Simulation summary

Q: What does DFT (LDA) give for As₄Ga₅Sb (space group I4̄)?
A: The ΔEf is -0.3 eV per atom.

Task: estimate the PBEsol+DMFT result for LaRhAl4Si2 (space group P4/mmm).
Answer: maximum PM-phase persistent d-shell moment 0.013 μB, instantaneous d-shell moment (maximum over sites) 1.076 μB and mass enhancement m*/m 1.003

Q: What does PET-OMAD-S+D3(BJ) (machine-learned potential) give for InSSbSe₂ (space group P3m1) (sheared by +4.5% between the [112̄0] and [11̄00] axes)?
A: The lowest zone-center optical phonon frequency (negative if imaginary) is 44.27 1/cm.

When unstrained OPb (Pbcm) is measured, the band gap is 2.7 eV (at an unstated temperature).
Q: What does DFT-HSE06 give for orthorhombic OPb ((100)-plane biaxial strain: -1%)?
A: The calculated band-gap energy is 2.9 eV.

Q: What does DFT (LDA) give for ScIn3GaN5 (space group R3m)?
A: The hole conductivity effective mass (directional harmonic mean) is 0.511 m₀.

Task: estimate the DFT-r2SCAN result for ZnCd5S4Se2 (space group Cm).
Answer: ΔEf -0.8 eV per atom

Task: estimate the PET-OMAD-S (machine-learned potential) result for Ca₃SnTe₄ (calcium tin telluride) (space group Pm3̄m).
Answer: GH 24.65 GPa, Young's modulus E in the Hill approximation 61.95 GPa, maximum zone-centre vibrational frequency of the computational cell 173.3 1/cm, νH 0.257, longitudinal wave speed cL in a polycrystal 3.885 km s⁻¹ and vt (polycrystal) 2.223 km s⁻¹

Task: estimate the DFT-PBEsol result for Al₂As₃Ga₂Sb (space group Cmm2) (uniaxial strain ε = +2% along [010]).
Answer: lowest zone-center optical phonon frequency (negative if imaginary) 64.76 1/cm

Task: estimate the SCAN result for GeSb₂Se₄ (space group R3̄m) (remark: doubtful: the gap is so narrow that the bands may be inverted).
Answer: effective mass of electrons 0.15 m₀

Q: What does DFT-HSE06 give for Hf2PdH2 (space group I4/mmm)?
A: The ΔEf is -0.6 eV per atom.

Q: What does PET-MAD-S 1.6+D3(BJ) (machine-learned potential) give for As₂KMg₄P (space group P4/mmm)?
A: The lowest zone-center optical phonon frequency (negative if imaginary) is 60.54 1/cm, the average κL at 300 K is 3.049 W/(m K), the κL perpendicular to c at 300 K is 4.053 W/(m K), the lattice thermal conductivity parallel to c (300 K) is 1.040 W/(m K) and the orientation-averaged phonon thermal conductivity at 300 K for isotopically pure material is 3.120 W/(m K).

Q: What does DFT (LDA) give for CeCuOSe (space group P4/nmm)?
A: The V/N is 16 Å^3/atom.